DFT results

compound, space group, method, formation energy [eV/atom], measured
rock-salt ytterbium phosphide, -, r²SCAN+rVV10, -1.47, -
Al4W, #8, B3LYP, -0.27, -
half-Heusler SnPtTi, -, RPBE, -0.81, -
dysprosium(III) sulfide, #62, DFT-PBEsol, -2.16, -
EuRu4Sb12, Im-3, DFT-r2SCAN, -0.36, -
cadmium chromium selenide spinel, -, vdW-DF-cx, -0.51, -
B2 CoHf, -, AM05, -0.38, formation enthalpy -95 kJ/mol (experimental value quoted from Guo and Kleppa)
full-Heusler GaNbNi2, -, vdW-DF2, -0.23, -
α-Sn2Pd, -, DFT-PBEsol, -0.42, "formation enthalpy -150 kJ/mol (at 300 K, by direct drop calorimetry)"
FeB-type TiSi, Pnma, HSEsol, -0.87, formation enthalpy -39.2 kcal/mol (298 K)
Lu5Ge3, P63/mcm, r²SCANh, -0.89, "formation enthalpy -745 kJ/mol (give or take 0.023, at 298 K)"
AuLa, #62, DFT-PBEsol, -0.79, -
In2Na2GeSe6, #9, PBE0, -0.82, -
fayalite (iron orthosilicate), -, optB88-vdW, -1.85, "formation enthalpy -1478 kJ/mol (fayalite, 298 K, calorimetry)"
calcite-type gallium borate, -, DFT-HSE06, -2.22, -
Tl-2212 (Tl-2212), -, HSE06+D3, -1.62, -